compound  symmetry  system  measured  method  remark  computed VBM–CBM gap [eV]
K<sub>2</sub>PbSeTe  P2<sub>1</sub>/m, No. 11  -  -  WC  -  1.04
Fe<sub>7</sub>Ga<sub>3</sub>  C2/m, No. 12  (110)-oriented surface, 10.5 Å film  -  DFT-HSE06  -  0.00
CoPd3Ni4  I4/mmm  (100) surface, 9.2 Å film  -  HISS  -  0.00
MgCd<sub>2</sub>STe<sub>2</sub>  Imm2, No. 44  (010)-oriented surface, 6.6 Å film  -  TM  -  1.90
Lu<sub>2</sub>GeTe  I-42d, No. 122  -  -  HISS+SOC  -  1.12
MgSc2O  R3m  (11-20) surface, 6.4 Å film  -  DFT-HSE06  -  0.00
Co<sub>8</sub>Al  I4/mmm, No. 139  -  -  r2SCAN+rVV10  -  0.00
ordered GaTe<sub>0.5</sub>Se<sub>0.5</sub>  C2/m, No. 12  -  GaTe0.5Se0.5 (alloy, monoclinic, C2/m): band gap = 1.8 eV (nanostructure, photoluminescence)  rVV10  doubtful: the gap is so narrow that the bands may be crossed or inverted  0.12